Calculated properties

Compound  Symmetry  System  measured  Method  Result
rhenium diboride (ReB2)  R-3m, No. 166  +1.6% equibiaxial strain in (10-10)  unstrained ReB2 (P63/mmc): volume 9.08 Å³/atom (diffraction)  PET-OMAD-S (machine-learned potential)  average volume per atom 9.0 A^3/atom
Ag3TaS2Te2  C2, No. 5  -  -  PET-OMat-S (machine-learned potential)  compression modulus 42 GPa
TiAg3  P63/mmc  +1% biaxial strain in the (0001) plane  -  PBEsol+SOC  density of electronic states g(E) within roughly 0.2 eV on either side of the Fermi level 1.042 states/eV per atom; largest atomic spin magnetic moment 0.641 μB; highest atom-resolved orbital moment m_L in absolute value 0.009 μB
MgPbF6  R-3, No. 148  -  -  r2SCAN  computed minimum vertical band gap 4.073 eV
Cs2K2Mg4SbAs3  I4mm  +0.75% biaxial strain in the (001) plane  -  r2SCAN  strain energy E_s 0.572 meV per atom; average in-plane stress (tensile positive) 0.392 GPa
In2MnZnF6  Fm-3m, No. 225  -1% equibiaxial strain in (110)  -  OFR2  largest atomic spin magnetic moment 4.562 μB
Y3CuGa2Al3  P-62m, No. 189  -  -  BLYP  density of electronic states g(E) within roughly 0.2 eV on either side of the Fermi level 0.456 states/eV per atom
Ta4ZnGeC2  P-6m2, No. 187  cell parameters taken from V4ZnGeC2  -  PBEsol  density of electronic states g(E) within roughly 0.2 eV on either side of the Fermi level 0.420 states/eV per atom
Mg4ZnS5  R3m, No. 160  -  -  PBEsol  directional harmonic mean hole mass ⟨1/m_h*⟩⁻¹ 0.625 m_0
MgSc2HfO6  R-3, No. 148  -  -  TM  computed E_gap 4.69 eV
CaLaS2  P4/mmm, No. 123  -  -  vdW-DF3-opt2  average volume per atom 24.0 A^3/atom
B4N2AsP  Pm, No. 6  external pressure of 3 GPa  -  GFN1-xTB (tight binding)  average volume per atom 9.0 A^3/atom